{"compound": "tetragonal NbN", "space_group": "I41md", "measured": "NbN (Fm-3m): volume = 10.47 Å³/atom (diffraction)", "method": "PET-OMAD-S (machine-learned potential)", "mean atomic volume [Å3/atom]": 10.7}
{"compound": "cubic Hf3NbC4", "space_group": "Pm-3m", "method": "DFT-PBEsol", "mean atomic volume [Å3/atom]": 11.9}
{"compound": "Al3PAsSb", "space_group": "P3m1", "method": "LAK", "mean atomic volume [Å3/atom]": 24.8}
{"compound": "InGa3Sb3As", "space_group": "Amm2", "method": "MACE-MPA-0 (machine-learned potential)", "mean atomic volume [Å3/atom]": 30.0}
{"compound": "tetragonal Ba4Zr3TiO12", "space_group": "P4/mmm", "method": "MACE-MPA-0 (machine-learned potential)", "mean atomic volume [Å3/atom]": 14.9}
{"compound": "orthorhombic Ti3TaSi4", "space_group": "Pmmm", "system": "[001] axis strained uniaxially by -2.4%", "method": "DFT-PBEsol", "mean atomic volume [Å3/atom]": 14.4}
{"compound": "monoclinic TaNb2V3N6", "space_group": "Pm", "system": "[010] axis strained uniaxially by -3%", "method": "PET-OMat-S (machine-learned potential)", "mean atomic volume [Å3/atom]": 9.7}
{"compound": "hexagonal Sn", "space_group": "P63/mmc", "measured": "Sn (I41/amd): volume = 27.06 Å³/atom (298 K, diffraction)", "method": "AM05", "mean atomic volume [Å3/atom]": 35.3}
{"compound": "monoclinic SnGe2Si3N8", "space_group": "Pm", "system": "[100] axis strained uniaxially by -1%", "method": "SevenNet-0 (machine-learned potential)", "mean atomic volume [Å3/atom]": 12.2}
{"compound": "hexagonal Ta2NbN3", "space_group": "P-6m2", "method": "MACE-MPA-0 (machine-learned potential)", "mean atomic volume [Å3/atom]": 10.9}
{"compound": "tetragonal Ag9InSnSb", "space_group": "P4mm", "system": "[110] axis strained uniaxially by +2.4%", "method": "DFT-PBE", "mean atomic volume [Å3/atom]": 19.6}
{"compound": "orthorhombic HfZr2TiN4", "space_group": "Pmm2", "system": "+3% equibiaxial strain in (001)", "method": "DFT-PBEsol", "mean atomic volume [Å3/atom]": 11.6}
{"compound": "baddeleyite (ZrO2)", "system": "[001] axis strained uniaxially by +2%", "measured": "unstrained ZrO2 (P21/c): volume = 11.70 Å³/atom (diffraction)", "method": "rigid-ion Morse (force field)", "mean atomic volume [Å3/atom]": 11.9}
{"compound": "AlB2-type TiB2", "measured": "volume = 8.55 Å³/atom (diffraction)", "method": "DFT-PBEsol", "mean atomic volume [Å3/atom]": 8.4}
{"compound": "tetragonal C3Si", "space_group": "P-4m2", "method": "DFT (LDA)", "mean atomic volume [Å3/atom]": 7.8}
{"compound": "beta′-NbRu", "measured": "volume = 15.88 Å³/atom (diffraction)", "method": "SevenNet-0 (machine-learned potential)", "mean atomic volume [Å3/atom]": 16.2}
{"compound": "cubic ZnTe", "space_group": "F-43m", "measured": "volume = 28.22 Å³/atom (diffraction)", "method": "rSCAN", "mean atomic volume [Å3/atom]": 28.3}
{"compound": "RuCuAl2", "space_group": "P4/mmm", "method": "DFT-r2SCAN", "mean atomic volume [Å3/atom]": 13.1}
{"compound": "Mo5B2Si", "space_group": "I4/mcm", "system": "-2.4% biaxial strain in the (001) plane", "measured": "unstrained Mo5B2Si (I4/mcm): volume = 12.47 Å³/atom (diffraction)", "method": "DFT-r2SCAN", "mean atomic volume [Å3/atom]": 12.3}
{"compound": "tetragonal Fe9Co5Ni2", "space_group": "P4/mmm", "system": "[100] axis strained uniaxially by -2.4%", "method": "PET-OMat-S (machine-learned potential)", "mean atomic volume [Å3/atom]": 11.5}
{"compound": "tetragonal YGaP2", "space_group": "P-4m2", "method": "DFT-PBEsol", "mean atomic volume [Å3/atom]": 25.0}
{"compound": "HfTaTi2Si4", "space_group": "Pmm2", "system": "at 6 GPa", "method": "DFT-PBE", "mean atomic volume [Å3/atom]": 15.1}
{"compound": "Al2O3", "space_group": "Pbcn", "measured": "Al2O3 (R-3c): volume = 8.50 Å³/atom (diffraction)", "method": "DFT-PBE", "mean atomic volume [Å3/atom]": 8.6}
{"compound": "alpha-Ga2O3", "space_group": "R-3c", "system": "-1% biaxial strain in the (11-20) plane", "measured": "unstrained Ga2O3 (C2/m): volume = 10.44 Å³/atom (273 K, diffraction)", "method": "PET-OMat-S (machine-learned potential)", "mean atomic volume [Å3/atom]": 10.0}